First-principles data

monoclinic HfZr2Ir6Pt3 (C2/m, monoclinic) by SCAN+rVV10 → volume per atom 15 Å³ per atom
rhombohedral ordered Ge0.3Si0.7 (R3m, rhombohedral) by hybrid DFT (HSE06) → volume per atom 21 Å³ per atom
cubic BaFeO3 (Pm-3m, cubic) by PET-OMat-S (machine-learned potential) → volume per atom 13 Å³ per atom [experimental value: BaFeO3 (R3m): volume 13.08 Å³/atom (293 K, diffraction)]
monoclinic Mg2HfO4 (C2/m, monoclinic) by optB88-vdW → volume per atom 13 Å³ per atom
IrSi2 (Cmce) by vdW-DF2 → volume per atom 16 Å³ per atom
orthorhombic MgHfNi2 (Immm, orthorhombic) by PET-OMat-S (machine-learned potential) → volume per atom 15 Å³ per atom
Al4TiSnO10 (Amm2) by hybrid DFT (HSE06) → volume per atom 10 Å³ per atom
Mg4Pt3AuGa2 (C2) by DFT (r2SCAN) → volume per atom 18 Å³ per atom
orthorhombic Ti2Pb (Cmcm, orthorhombic) by DFT-PBEsol → volume per atom 19 Å³ per atom
Ta4VN5 (P-6m2) by DFT (LDA) → volume per atom 10 Å³ per atom
zinc blende Si0.5Ge0.5, +0.5% uniaxial strain parallel to [110] by Tersoff (force field) → volume per atom 21 Å³ per atom
hexagonal VTe2 (P-6m2, hexagonal), biaxial ε_∥ = +1%, (0001) plane by r2SCAN+rVV10 → volume per atom 27 Å³ per atom [experimental value: unstrained VTe2 (C2/m): volume 24.47 Å³/atom (diffraction)]
Ag2CdSnSe4 (I-42m), +3% biaxial strain in the (110) plane by DFT-PBEsol → volume per atom 28 Å³ per atom
IrGe2 (I4/mcm) by MS-PBEl → volume per atom 16 Å³ per atom
orthorhombic Zr3PdPt2Zn3In3 (Imm2, orthorhombic) by r2SCAN+SOC → volume per atom 18 Å³ per atom
rhombohedral Ca2AuZn3 (R-3m, rhombohedral) by r2SCAN+SOC → volume per atom 20 Å³ per atom
monoclinic K5InO4 (P2/m, monoclinic) by DFT (r2SCAN) → volume per atom 23 Å³ per atom
orthorhombic ScPdAgZn (Imm2, orthorhombic) by HSE12s → volume per atom 17 Å³ per atom
tetragonal Li2LaAlO4 (I-42m, tetragonal), biaxial ε_∥ = +2.4%, (110) plane by DFT (LDA) → volume per atom 11 Å³ per atom
orthorhombic Ba2CdBi2 (Cmc21, orthorhombic) by WC → volume per atom 39 Å³ per atom
tetragonal TiWGeSi3 (P4mm, tetragonal) by PET-OMAD-S (machine-learned potential) → volume per atom 14 Å³ per atom
monoclinic Au2Ag8InSb (C2/m, monoclinic) by DFT-PBEsol → volume per atom 18 Å³ per atom
hexagonal CrRh2 (P63/mmc, hexagonal), biaxial ε_∥ = -1%, (11-20) plane by DFT-PBEsol → volume per atom 13 Å³ per atom
orthorhombic Pb4SnS3Se2 (Imm2, orthorhombic) by PET-OMat-S (machine-learned potential) → volume per atom 28 Å³ per atom
MgCN2 (C2/m) by DFT (LDA) → volume per atom 10 Å³ per atom
triclinic TaS2IBr (P-1, triclinic) by rVV10 → volume per atom 27 Å³ per atom
orthorhombic ordered Sc0.25Ga0.25Al0.5N (Cmmm, orthorhombic), -1.5% uniaxial strain parallel to [100] by hybrid DFT (HSE06) → volume per atom 9 Å³ per atom
triclinic SnGe7Si4 (P1, triclinic) by HISS+SOC → volume per atom 22 Å³ per atom
orthorhombic YNiB2 (Amm2, orthorhombic), +2.25% uniaxial strain parallel to [100] by DFT (LDA) → volume per atom 13 Å³ per atom
monoclinic Sn4GeSe6 (C2/m, monoclinic) by DFT (r2SCAN) → volume per atom 27 Å³ per atom
rhombohedral AcRhH6 (R-3m, rhombohedral), biaxial ε_∥ = -3%, (0001) plane by PET-OMat-S+D3(BJ) (machine-learned potential) → volume per atom 9 Å³ per atom
tetragonal ordered Zn2AsI0.5Br0.5 (I-4, tetragonal) by SevenNet-0 (machine-learned potential) → volume per atom 28 Å³ per atom